DFT results

Measurements on SiO2 (P3221) find a volume of 12.55 Å³/atom (diffraction).
Task: estimate the HSE06 result for beta-cristobalite silicon(IV) oxide (I4̄2d).
Answer: volume 15.4 Å³ per atom

Task: estimate the r2SCAN result for Ga₂Al₂AsBi₃ (P3m1).
Answer: volume 29.8 Å³ per atom

Task: estimate the r2SCAN result for Sn₃Cd (I4/mmm).
Answer: volume 26.3 Å³ per atom

Q: What does MACE-MPA-0 (machine-learned potential) give for WTa₂O₈ (Cm) (remark: doubtful)?
A: The volume is 14.3 Å³ per atom.

Q: What does HISS give for WFe3 (Pm-3m) (remark: doubtful)?
A: The volume is 14.8 Å³ per atom.

Q: What does PET-OMat-S (machine-learned potential) give for RuV₂Ti (F4̄3m) (P = 9 GPa)?
A: The volume is 13.4 Å³ per atom.

Task: estimate the optPBE-vdW result for Sn₂Ti (I4/mcm).
Answer: volume 23.2 Å³ per atom

Q: What does HSE06 give for Ca2Au2Ag2Si3Ge (C2)?
A: The volume is 19.3 Å³ per atom.

Task: estimate the HSE06 result for Ga3Al2N4P (Cm) (+1% biaxial strain in the (010) plane).
Answer: volume 12.6 Å³ per atom

Q: What does r2SCAN give for Si₄GeC₃ (P4̄3m) ((001) plane strained biaxially by +1.6%)?
A: The volume is 12.9 Å³ per atom.

Q: What does HSE06 give for BiGa₂SbS₄ (P2)?
A: The volume is 22.1 Å³ per atom.

When unstrained CuO (C2/c) is measured, the volume is 10.11 Å³/atom (diffraction).
Q: What does PBEsol give for CuO (copper monoxide) (P4₂/mmc) (uniaxial [100] strain of -0.8%)?
A: The volume is 10.7 Å³ per atom.

Q: What does SevenNet-0 (machine-learned potential) give for SnY₂CaO₆ (R3)?
A: The volume is 14.3 Å³ per atom.

Task: estimate the optB88-vdW result for AuCN (gold monocyanide) (P6mm).
Answer: volume 16.4 Å³ per atom

Q: What does PBEsol give for Al₂RuCa (P4/mmm)?
A: The volume is 17.8 Å³ per atom.

Task: estimate the PBEsol result for beta-trigermanium tetranitride (P6₃/m).
Answer: volume 12.4 Å³ per atom

Task: estimate the MACE-MPA-0+D3(BJ) (machine-learned potential) result for ordered Cd₀.₅Hg₀.₅Se₀.₂₅S₀.₇₅ (C2).
Answer: volume 26.5 Å³ per atom

Q: What does PBEsol give for Al₂Sr₂Si₂P₃N₃ (P1)?
A: The volume is 16.7 Å³ per atom.

Q: What does PET-OMat-S (machine-learned potential) give for ordered Ga₀.₁₂₅Al₀.₈₇₅N (Cmmm) ((001) plane strained biaxially by +2%)?
A: The volume is 8.9 Å³ per atom.

Q: What does vdW-DF3-opt2 give for InSr₃O (Pm3̄m)?
A: The volume is 27.4 Å³ per atom.

Q: What does MACE-MPA-0+D3(BJ) (machine-learned potential) give for AlPSiSe (P3m1)?
A: The volume is 21.1 Å³ per atom.

Q: What does vdW-DF3-opt1 give for SnZn₂Ti₂ (Cmmm)?
A: The volume is 16.1 Å³ per atom.

Task: estimate the rVV10 result for AlNi₄ZnP (P4/mmm).
Answer: volume 12.3 Å³ per atom

In experiments on Al (Fm-3m), the volume is 16.60 Å³/atom (diffraction).
Task: estimate the PBEsol result for hcp aluminium (P6₃/mmc).
Answer: volume 16.3 Å³ per atom

Q: What does PBEsol give for MgPb₄S₅ (R3̄m)?
A: The volume is 24.1 Å³ per atom.

Q: What does GFN1-xTB (tight binding) give for Ga2AlP2As (I-4m2)?
A: The volume is 22.4 Å³ per atom.

Task: estimate the HSE06 result for In₄RbI₅ (I4/m) ((001) plane strained biaxially by +0.75%).
Answer: volume 45.8 Å³ per atom

Task: estimate the HSE06 result for Cu₂AgPS₄ (Pmn2₁).
Answer: volume 18.9 Å³ per atom

Task: estimate the PBEsol result for Ga₂AsPSe₆Te₂ (P1).
Answer: volume 27.0 Å³ per atom

Task: estimate the EAM (force field) result for AlMo₂Ti (F4̄3m).
Answer: volume 17.0 Å³ per atom

Q: What does mBEEF give for AlY₃ (Pm3̄m)?
A: The volume is 27.7 Å³ per atom.

Q: What does r2SCAN give for GaScYN₃ (P3m1) (uniaxial [11̄00] strain of +0.5%)?
A: The volume is 11.8 Å³ per atom.